Computed values

Within r2SCAN, skutterudite BaPt4Ge12 is found to have an atomic volume of 19.5 Å^3/atom.

ditellurium chloride (Te2Cl) (Cmcm) was studied in r2SCAN+D4, where its atomic volume equals 31.8 Å^3/atom.

Within r2SCAN+rVV10, TlAlS2 (C2/c) is found to have an atomic volume of 24.5 Å^3/atom.

Y2Cu (Pnma) was studied in r2SCAN, where its atomic volume equals 24.8 Å^3/atom.

InPb (P4/mmm) was studied in r2SCAN, where its atomic volume equals 28.9 Å^3/atom.

Experimentally, CuSe2 (Pnnm) has a volume of 20.40 Å³/atom (diffraction). Within r2SCAN, copper diselenide (CuSe2) (Pa-3) is found to have an atomic volume of 19.2 Å^3/atom.

Ta2O3BrCl3 (Cm) was studied in r2SCAN+D4, where its atomic volume equals 22.9 Å^3/atom.

Within r2SCAN, Ti2B2O (R-3m) is found to have an atomic volume of 9.0 Å^3/atom.

B6Bi (Pm-3m) was studied in r2SCAN, where its atomic volume equals 10.7 Å^3/atom.

As measured, NaSCN (Pnma) has a volume of 19.36 Å³/atom (diffraction). sodium sulfocyanate (NaSCN) (R3m) was studied in r2SCAN, where its atomic volume equals 19.6 Å^3/atom.

Within r2SCAN, ThTc3C (Pm-3m) is found to have an atomic volume of 15.3 Å^3/atom.

TaNbSe2Cl2 (P3m1) was studied in optB86b-vdW, where its atomic volume equals 20.6 Å^3/atom.